ordered PdIn$_{0.5}$Al$_{0.5}$ (space group P6$_{3}$/mmc) was studied in MACE-MPA-0 (machine-learned potential), where its bulk elastic modulus equals 106 GPa.

Within HISS+SOC, TaZr2 (space group Cmmm) (on the lattice of TaNb2) is found to have a calculated band-gap energy of 0.00 eV.

Within optB88-vdW, AgAuZnSiSe$_{4}$ (space group I$\bar{4}$) (remark: doubtful: it includes the strain energy of another functional's geometry) is found to have a heat of formation of -0.25 eV per atom.

2H delafossite silver aluminum oxide (+2% [0001] uniaxial strain) was studied in PET-OMAD-S (machine-learned potential), where its strain-induced change in total energy equals 5.835 meV per atom and its longitudinal stress in uniaxial tension (+) or compression (−) equals 8.389 GPa.

Within PET-OMat-S (machine-learned potential), NbTiZnIn (space group P4mm) is found to have a Voigt–Reuss–Hill shear modulus of 55.18 GPa, a Young's modulus (Voigt–Reuss–Hill average) of 142.8 GPa, a c$_{11}$ of 205.6 GPa, a c$_{12}$ of 57.03 GPa, a c$_{13}$ of 88.00 GPa and a c$_{33}$ of 163.0 GPa.

ordered Sn$_{0.25}$Si$_{0.75}$ (space group R3m) ((0001)-plane biaxial strain: -1.6%) was studied in GW (G0W0@HSE06), where its calculated band-gap energy equals 0.61 eV.

Sn$_{2}$Si$_{2}$CGe$_{3}$ (space group Amm2) (under 2 GPa) was studied in r2SCAN (remark: without LO-TO splitting), where its highest optical phonon frequency at Γ equals 537 cm^-1.

In the lab, unstrained InN (P63mc) shows a volume of 15.39 Å³/atom (diffraction). Within PET-OMAD-S (machine-learned potential), rock-salt indium(III) nitride (space group Fm$\bar{3}$m) ((110)-plane biaxial strain: -1.6%) is found to have an atomic volume of 12.3 Å^3/atom.

Within HSE06+D3(BJ), TaWTi$_{2}$S$_{8}$ (space group P3m1) is found to have a mean density of states in a window of roughly ±0.4 eV centred on E$_{F}$ of 0.212 states/eV per atom.

Within WC, SrNaN (space group I4mm) is found to have a heat of formation of 0.01 eV per atom.

Within MACE-MPA-0 (machine-learned potential), scandium dioxide (space group P$\bar{1}$) (+2% [001] uniaxial strain) is found to have a lowest Γ-point phonon frequency excluding acoustic modes (imaginary reported as negative) of 78.92 cm^-1.

Within PET-MAD-S 1.6+D3(BJ) (machine-learned potential), Sc$_{3}$Se$_{2}$SF$_{3}$ (space group R32) is found to have a lowest Γ-point phonon frequency excluding acoustic modes (imaginary reported as negative) of 80.17 cm^-1.

MnTlAl$_{2}$ (space group I4/mmm) was studied in LAK (remark: not the ground state), where its total magnetic moment per atom equals 0.85 Bohr magnetons per atom.

Within PBEsol, Al$_{2}$GaB$_{2}$P$_{5}$ (space group Cm) (+4.5% strain along [010], no Poisson relaxation) (remark: without LO-TO splitting) is found to have a highest optical phonon frequency at Γ of 677 cm^-1.

Ga$_{3}$ScO$_{6}$ (space group R$\bar{3}$) was studied in r2SCAN, where its atomic volume equals 10.5 Å^3/atom.

Within AM05, Pb$_{3}$SiO$_{6}$ (space group R$\bar{3}$) is found to have a lowest Γ-point phonon frequency excluding acoustic modes (imaginary reported as negative) of 83.20 cm^-1.

Ti3NiCu8 (space group P-3m1) was studied in PET-OMat-S (machine-learned potential), where its heat of formation equals 0.01 eV per atom.

Within PBEsol, MnFe$_{2}$Rh (space group I4/mmm) (remark: doubtful) is found to have a polycrystalline P-wave velocity of 6.080 km s⁻¹, a polycrystalline transverse sound velocity of 3.582 km s⁻¹ and a Debye temperature Θ$_{D}$ from the average sound velocity of 518.4 K.

In experiments on PbSe (Fm-3m), the bulk modulus is 50 GPa. rock-salt lead(II) selenide (space group Fm$\bar{3}$m) was studied in PBEsol, where its bulk elastic modulus equals 54 GPa.

AuRhCu$_{2}$ (space group P4/mmm) was studied in HISS (remark: doubtful: it relaxed to a cell whose proportions differ from the given one's by over 8%), where its lowest Γ-point phonon frequency excluding acoustic modes (imaginary reported as negative) equals 48.66 cm^-1.

In the lab, unstrained SnS (Pnma) shows a band gap of 1.09 eV. alpha-tin(II) sulfide (space group Pnma) ((100)-plane biaxial strain: +1%) was studied in HSE06, where its calculated band-gap energy equals 1.54 eV.

In the lab, unstrained MgSiO3 (enstatite, Pbca) shows a band gap of 8.8 eV (300 K, normal-incidence specular reflectance). magnesium metasilicate post-perovskite (space group Cmcm) (-2% [010] uniaxial strain) was studied in PBEsol, where its calculated band-gap energy equals 5.10 eV.

Experiment gives TaGe0.5Si1.5 (alloy) a band gap of 0 eV (metallic, no gap). ordered TaGe$_{0.5}$Si$_{1.5}$ (space group C2) was studied in HSE06, where its calculated band-gap energy equals 0.00 eV.

ordered AgAlTe$_{0.5}$Se$_{1.5}$ (space group Pm) was studied in PBEsol, where its polycrystalline P-wave velocity equals 3.694 km s⁻¹, its polycrystalline transverse sound velocity equals 1.753 km s⁻¹ and its Debye temperature Θ$_{D}$ from the average sound velocity equals 198.7 K.